ordered Mg0.5Zn0.5O (space group P3m1), biaxially strained by -0.8% in the (0001) plane | PBEsol | calculated VBM–CBM gap 1.5 eV; vs measured: Mg0.5Zn0.5O (alloy, P63mc): band gap 4.5 eV (film)
Hf3SnSe8 (space group C2/m) | TPSS | calculated VBM–CBM gap 0.0 eV
Janus SnSSe (space group P3m1), +1% biaxial strain in the (0001) plane, other dimensions held | GW (G₀W₀@PBE) | calculated VBM–CBM gap 1.2 eV; vs measured: SnSSe (alloy, P-3m1): band gap 1.59 eV (nanostructure, diffuse reflectance)
rocksalt CaS | GW (G₀W₀@LDA) | calculated VBM–CBM gap 4.3 eV; vs measured: band gap 4.4 eV
SnGe2O6 (space group C222), lattice parameters set to SnSi2O6 values | PBE | calculated VBM–CBM gap 3.0 eV
KBBF (KBe2BO3F2) (space group R32) | PBEsol | calculated VBM–CBM gap 6.0 eV; vs measured: optical gap 8.45 eV (UV absorption edge)
InTe (space group R3m) | HSE06@PBE | calculated VBM–CBM gap 0.7 eV; vs measured: InTe (I4/mcm): band gap 0.22 eV (polycrystal, optical absorption)
ordered Hf0.25Ti0.75O2 (space group Cmmm), (010) plane strained biaxially by +1.5%, remaining dimensions unchanged | GLLB-SC | calculated VBM–CBM gap 3.9 eV
ordered Ge0.25Si0.75O2 (space group Pmmm) | PBEsol | calculated VBM–CBM gap 3.9 eV
CsBiF6 (space group R-3), (0001) plane strained biaxially by +1%, remaining dimensions unchanged | r2SCAN+rVV10 | calculated VBM–CBM gap 3.4 eV
β-quartz SiO2 | r2SCAN+rVV10 | calculated VBM–CBM gap 5.9 eV; vs measured: SiO2 (phase not stated): band gap 9.0 eV (indirect)
ordered InGa0.5Al0.5O3 (space group Cm), +1.6% uniaxial deformation along [010] | PBE | calculated VBM–CBM gap 1.6 eV
MgAg2 (space group Cmcm), under an applied pressure of 12 GPa | PBEsol | calculated VBM–CBM gap 0.0 eV
NaCd13 (space group Fm-3c) | PW91 | calculated VBM–CBM gap 0.0 eV
Cs2BaPbCl6 (space group P4/mmm), under an applied pressure of 6 GPa | HSE06@PBE | calculated VBM–CBM gap 2.9 eV
La8N4S3Se3 (space group Pm), -2.25% biaxial strain in the (001) plane, other dimensions held | HSE06@PBE | calculated VBM–CBM gap 1.8 eV
ordered CdSe0.5Te0.5 (space group R3m), biaxially strained by -2% in the (0001) plane | r2SCAN+rVV10 | calculated VBM–CBM gap 0.6 eV
RbZn2BO3H2 (space group R32), lattice parameters set to RbZn2BO3F2 values | HSE06@PBE | calculated VBM–CBM gap 5.6 eV
ordered Ga0.25Al0.75As (space group Amm2), biaxially strained by +1.2% in the (100) plane | GW (G₀W₀@PBE) | calculated VBM–CBM gap 1.8 eV; vs measured: unstrained Ga0.25Al0.75As (alloy, F-43m): band gap 2.0 eV (300 K, indirect, Schottky barrier photoresponse)
WS2, sheet | LDA | calculated VBM–CBM gap 2.0 eV
TiSTe (space group P3m1) | r2SCAN+rVV10 | calculated VBM–CBM gap 0.0 eV
CdS (space group F-43m), on the lattice of CdSe | HSE06@PBE | calculated VBM–CBM gap 1.7 eV; vs measured: unstrained CdS (sphalerite, F-43m): band gap 2.4 eV
W3MoSe3Te5 (space group Pm), -0.8% uniaxial strain along [010] | PBE+D3(BJ) | calculated VBM–CBM gap 0.0 eV
AgAlSeS (space group I212121) | HSE06 | calculated VBM–CBM gap 2.7 eV